Simulation summary

HSEsol run on ScGe2SbTe5 (P3m1) finished: calculated min. direct gap = 0.663 eV
LDA run on InGaNAs (R3m), (11-20)-plane biaxial strain: -1% finished: average volume per atom = 18.0 Å^3/atom
PBE+D3(BJ) run on FeNbS4 (P-6m2), AFM, alternating (0001) planes finished: total magnetic moment per atom = 0.00 μB per atom
optB88-vdW run on InSc2AlN4 (P3m1) finished: calculated min. direct gap = 1.910 eV
GLLB-SC run on antiferrodistortive SrTiO3, -3% biaxial strain in (001), no Poisson relaxation (remark: doubtful) finished: hole eff. mass (directional harmonic avg.) = 1.869 m_0
TPSS run on Hf3CN2 (P6322) finished: DOS near E_F (about ±0.4 eV) = 0.275 states/eV per atom
PBEsol run on NbW2MoS8 (Pmm2) finished: DOS near E_F (about ±0.4 eV) = 0.230 states/eV per atom
PBEsol run on corundum-type Ti2O3 (R-3c) finished: unit cell dimension a = 5.044 angstrom, c-axis lattice parameter = 13.89 angstrom, calculated density = 4.679 g/cm³, average nearest-neighbor distance ⟨d_NN⟩ = 2.000 angstrom, minimum first-shell distance around O = 2.000 angstrom, distance from O to its farthest first-shell neighbor = 2.057 angstrom [experiment: a = 5.155, c = 13.61 Å (corundum), density 4.6 g/cm³ (trigonal)]
PBEsol run on Sc2GaN3 (P63/mmc) finished: calculated density = 4.488 g/cm³, average nearest-neighbor distance ⟨d_NN⟩ = 2.079 angstrom, unit cell dimension a = 3.600 angstrom, c-axis lattice parameter = 13.30 angstrom
WC run on willemite-II Si3N4 (I-43d), under an applied pressure of 4 GPa finished: average volume per atom = 9.6 Å^3/atom [experiment: Si3N4 (P63/m) at ambient pressure: volume 10.39 Å³/atom (200 K, diffraction)]
PBE+D3 run on CsRbH2 (R-3m) (remark: doubtful) finished: hole eff. mass (directional harmonic avg.) = 0.785 m_0
PBE run on In2Ga2AlN5 (C2221), -1% [010] uniaxial strain finished: electron band mass = 0.11 m_0
revPBE run on PtNiAl3 (P3m1) finished: formation energy per atom = -0.75 eV per atom
MACE-MPA-0 (machine-learned potential) run on RuCoRh (P3m1) finished: elastic constant C44 = 126.7 GPa, Poisson's ratio from the Hill-averaged bulk and shear moduli = 0.269, longitudinal wave velocity of the polycrystalline aggregate = 6.452 km s⁻¹, shear sound speed (polycrystalline) = 3.628 km s⁻¹, θ_D from elastic constants = 508.6 K
SevenNet-0+D3(BJ) (machine-learned potential) run on In2Ga2PSbAs2 (C2), +1.5% [010] uniaxial strain finished: average volume per atom = 26.2 Å^3/atom
HSE06@PBE run on Mg2PBr (R3m), -1% biaxial strain in the (11-20) plane finished: calculated energy gap = 1.13 eV